{"compound": "ZrTe3O8", "space_group": "Ia-3", "method": "derived from a search for surface states (r2SCAN)", "remark": "a learned potential puts a cut that couldn't be used 0.10 J/m² lower; the crystal distorts in a learned potential", "surface-to-bulk band gap ratio (semilocal DFT) [%]": 78}
{"compound": "CsCl-type LuRh", "system": "(110) surface plane", "method": "r2SCAN", "γ_surf [J m⁻²]": 1.63}
{"compound": "Cs2AgVS4", "space_group": "Fddd", "method": "r2SCAN", "V/N [Å3/atom]": 31.2, "experiment": "volume = 30.87 Å³/atom (diffraction)"}
{"compound": "Y6Al3O", "space_group": "Cmc21", "method": "r2SCAN", "magnetic moment [μ_B/atom]": 0.07}
{"compound": "CaZr20Nb6N27", "space_group": "R-3m", "system": "V_{N}^{0}", "method": "r2SCAN", "vacancy-induced change in total magnetic moment [Bohr magnetons]": 0.00}
{"compound": "Ag2Au3Sc5O10", "space_group": "C2/m", "method": "r2SCAN", "magnetic moment [μ_B/atom]": 0.00}
{"compound": "LaTaO4", "space_group": "C2/c", "method": "HSE06", "theoretical band gap [eV]": 5.69}
{"compound": "YAu3", "space_group": "Pmmn", "system": "(201) surface", "method": "the study of adsorption in HSE06 (starting from r2SCAN's structures)", "ΔE_O* (HSE06) [eV]": 0.64}
{"compound": "Gd5Pb3", "space_group": "P63/mcm", "method": "r2SCAN", "elastic shear modulus [GPa]": 34, "Young's modulus E [GPa]": 85}
{"compound": "In2SiS3", "space_group": "P-1", "system": "(1-10) surface plane", "method": "r2SCAN+rVV10", "γ_surf [J m⁻²]": 0.24}
{"compound": "MgTi2O2(PO4)2", "space_group": "P21/c", "method": "HSE06", "theoretical smallest valence-to-conduction band separation at the same k-point [eV]": 5.19, "experiment": "band gap = 3.37 eV (powder, diffuse reflectance)"}
{"compound": "Y6AgBi2", "space_group": "P-62m", "method": "r2SCAN", "formation enthalpy [eV atom⁻¹]": -0.59}
{"compound": "CoAl3O6", "space_group": "P2", "method": "r2SCAN", "formation enthalpy [eV atom⁻¹]": -2.79}
{"compound": "BiNb2S4", "space_group": "R-3m", "method": "r2SCAN+rVV10", "density [g/cm3]": 6.04, "E_compound − E_competing phases [meV/atom]": 21, "cohesive energy per atom [eV atom⁻¹]": 5.14, "N(EF) [per eV per atom]": 0.51}
{"compound": "RuRhAs2", "space_group": "Pmc21", "method": "HSE06", "V/N [Å3/atom]": 15.1}
{"compound": "ScMnB2", "space_group": "Pnma", "method": "r2SCAN", "elastic shear modulus [GPa]": 140, "Young's modulus E [GPa]": 321}